DFT results

Compound; Symmetry; Case; Functional; Remark; Ionization potential [eV]; expt.
2H-SiC (101̄0) surface; P6₃mc; 8.0 Å film with H-terminated surfaces; r2SCAN; -; 5.19; -
Sc₂AlN₃ (001) surface; Cmcm; slab thickness = 4.3 Å; LAK; -; 3.61; -
3R-MoS₂; R3m; 2D sheet, 5 monolayers; PBE+D3(BJ); doubtful; 5.32; MoS2 (2H monolayer, P63/mmc): ionisation energy = 6.02 eV (monolayer, UPS)
InGaAlN3; Cm; (010) surface, 14.7 Å film; PBEsol; -; 5.30; -